First-principles data

Experiment gives Zn2BaP2 (I4/mmm) a volume of 21.37 Å³/atom (diffraction). Within HSEsol, beta-Zn2BaP2 is found to have a volume of 21 Å³/atom.

Within r2SCAN+rVV10, orthorhombic dicalcium silicide is found to have a shear modulus of 25 GPa and a Young's modulus of 61 GPa.

Within r2SCAN+rVV10, the (100) surface of Mn3Cr2 [I4/mmm, no. 139] is found to have a surface energy of 2.0 J/m2.

Experimentally, CrS (P63/mmc) has a volume of 14.81 Å³/atom (diffraction). Within hybrid DFT (HSE06), chromium(II) sulfide [P21/c, no. 14] is found to have a volume of 17 Å³/atom.

Within DFT (r2SCAN), Li2RuNbO6 [P2/c] is found to have a strongest hopping in the frontier d bands of 0.275 eV, a spread of the frontier d orbitals' levels of 0.04 eV, a width W of the frontier d bands of 1.65 eV and a dimensions in which the strong hoppings join the ions of 1.

NiHgLi4O3 [P4/mmm, no. 123] was studied in DFT (r2SCAN), where its shear modulus equals 41 GPa and its Young's modulus equals 108 GPa.

Within DFT (r2SCAN), potassium oxide [I41/amd, no. 141] is found to have an electronic permittivity by r2SCAN of 3.30.

Within DFT (r2SCAN), CaZn3S4 [I-42m] is found to have a net moment of 0.0 μB/atom.

K2BaFe6O11 [P4bm] was studied in r2SCAN+U, where its gain of a non-collinear order over the lowest collinear one equals 14.8 meV per magnetic atom, its gain of a non-collinear order with the crystal held equals 16.8 meV per magnetic atom, its gain of a non-coplanar order over the lowest flat or collinear one equals 0.0 meV per magnetic atom, its gain of the lowest order found, collinear or not, over the try's own equals 14.8 meV per magnetic atom, its angle between the nearest spins that lie on no one line equals 140 ° and its net moment per magnetic atom with spins free to turn equals 0.00 μB.

Within hybrid DFT (HSE06), Sr2AlRu2VO10 [C2] is found to have a calculated band gap of 1.8 eV.

Within r2SCAN+rVV10, HgAg2GeTe4 [I-42m, no. 121] is found to have a density of 6.56 g/cm³, an energy above competing phases of 12 meV/atom, a cohesive energy of 2.73 eV/atom and a states at Fermi level of 0.02 per eV per atom.

Co3Fe3LiP4 [P-6m2, no. 187] (double counting: fixed, kelvin: 600) was studied in PBEsol+DMFT at 600 K with a fixed double counting, where its magnetic ions' share of the states at the poorer edge of the gap by DMFT, taken as 0 if there is no gap or a wide band sets it equals 0.00 %.

Within hybrid DFT (HSE06), Cd7Cr22S40 [C2] is found to have a calculated least direct gap of 0.81 eV.

Co2TaAl [Fm-3m] (double counting: fixed, bands: r2scan, kelvin: 600) was studied in r2SCAN+DMFT at 600 K with a fixed double counting, where its magnetic ions' share of the states at the poorer edge of the gap by DMFT, taken as 0 if there is no gap or a wide band sets it equals 0.00 %.

Within r2SCAN+U, MgV2O3 [Immm] is found to have a volume of 10 Å³/atom.

Within DFT (r2SCAN), AgPtC [C2/m, no. 12] is found to have an energy of formation of 0.0 eV/atom.